Calculated properties

Crystal, Symmetry, Case, measured, Theory, Remark, Result
W₂Mo₂Se₃Te₅, "P3m1, trigonal", -, -, DFT-PBE, doubtful: it includes the strain energy of another functional's geometry, ΔH_f -0.29 eV atom⁻¹
BiSb₃S₆, -, ultrathin sheet, -, optB88-vdW, -, E_vac − E_CBM 5.57 eV
cubic BaSnO₃, "Pm-3m, cubic", "+3% (111) biaxial strain, out-of-plane dimension fixed", "unstrained BaSnO3 (cubic perovskite, Pm-3m): smallest direct gap = 3.1 eV (single crystal, optical transmission)", DFT-r2SCAN, -, "calculated direct gap E_g,dir 1.179 eV"
P₂Te₃, "Pnma, orthorhombic", (100) plane strained biaxially by -3%, -, PBE+D3(BJ), -, energy relative to the unstrained structure 14.16 meV per atom; average of the two in-plane principal stresses (tension taken as positive) -2.904 GPa
Al₃PAs₂, "P3m1, trigonal", -, -, DFT-PBE, -, electron effective mass 0.33 m0
SnGeSi4N8, Pm, +1.2% uniaxial strain along [100], -, DFT-PBE, -, length of lattice vector a 7.980 Å; lattice constant b 3.034 Å; cell length c 7.959 Å; theoretical density 4.125 g/cm^3; average nearest-neighbour interatomic distance 1.774 Å; minimum distance from Sn to its nearest neighbors 1.954 Å
HfS3, -, sheet, -, DFT-PBE, -, E_vac − E_CBM 4.92 eV
cubic Ba₂BiTaO₆, "Fm-3m, cubic", -, -, MACE-MPA-0+D3(BJ) (machine-learned potential), -, polycrystalline longitudinal sound velocity 5.170 km s⁻¹; transverse sound velocity v_t of the polycrystalline aggregate 2.574 km s⁻¹; elastic Debye temperature θ_D 339.8 K
L12 ScGa₃, "Pm-3m, cubic", -, volume = 17.17 Å³/atom (diffraction), DFT-PBEsol, -, atomic volume 16.6 Å3/atom
FePtNi2, Pmma, "+2.4% uniaxial strain along [100], other dimensions held", -, DFT-PBEsol, -, D(E) averaged from about 0.2 eV below to about 0.2 eV above E_F 0.799 states/eV per atom; spin polarization around the Fermi energy -56.58 %; maximum spin magnetic moment on a single atom 3.002 Bohr magnetons; energy relative to the unstrained structure 7.636 meV per atom; uniaxial stress (tension positive) 8.529 GPa
TiCu2Al, P4mm, -, -, PET-OMat-S (machine-learned potential), without LO-TO splitting, highest-frequency Γ mode without LO–TO splitting 296 cm-1
SiMo₄Ge₇, "Pm, monoclinic", "+1% (001) biaxial strain, out-of-plane dimension fixed", -, DFT-r2SCAN, -, D(E) averaged from about 0.4 eV below to about 0.4 eV above E_F 0.122 states/eV per atom; energy relative to the unstrained structure 3.868 meV per atom; average of the two in-plane principal stresses (tension taken as positive) 3.929 GPa
Ge₃Si, "R3m, rhombohedral", -, -, GFN1-xTB (tight binding), without LO-TO splitting, highest-frequency Γ mode without LO–TO splitting 322 cm-1
WSiC2, R3m, -, -, PET-MAD-S 1.6 (machine-learned potential), -, ΔH_f 0.21 eV atom⁻¹
InGa₅Te₆, -, "ultrathin sheet, under an in-plane biaxial strain of +1.2%", -, PBE0@PBE, -, "calculated direct gap E_g,dir 2.719 eV"
cubic perovskite SrRuO₃, -, at p = 5 GPa, SrRuO3 (Pnma) at ambient pressure: volume = 12.08 Å³/atom (diffraction), DFT-r2SCAN, -, atomic volume 11.9 Å3/atom
Mg2TiGeO6, R3, at 20 GPa, -, DFT-r2SCAN, -, ΔV/V_0 -8.573 %
zinc-blende CdTe, "F-43m, cubic", at p = 1 GPa, "CdTe (zincblende, F-43m) at ambient pressure: electron mass = 0.11 m_e (300 K)", DFT-PBEsol, -, electron effective mass 0.06 m0
HfZrSSe₃, "P3m1, trigonal", -, -, PBE+D3(BJ), -, atomic volume 23.6 Å3/atom
Pt₂Si₃, "P6₃/mmc, hexagonal", -, -, revPBE, -, D(E) averaged from about 0.2 eV below to about 0.2 eV above E_F 0.309 states/eV per atom
In₂PAs, "P-4m2, tetragonal", (100) plane strained biaxially by +1%, -, DFT (LDA), -, energy relative to the unstrained structure 1.872 meV per atom; average of the two in-plane principal stresses (tension taken as positive) 1.153 GPa
BaMg₂Bi₂, "P-3m1, trigonal", -, -, GW (G0W0 from LDA), -, "calculated direct gap E_g,dir 0.915 eV"
In₂CdMnCl₆, "R3, rhombohedral", -, -, DFT-PBE, doubtful: it includes the strain energy of another functional's geometry, ΔH_f -0.99 eV atom⁻¹
SbAgSn₂Bi₂, "P-6m2, hexagonal", -, -, PET-OMat-S (machine-learned potential), -, lowest zone-center optical phonon frequency (negative if imaginary) -52.01 cm-1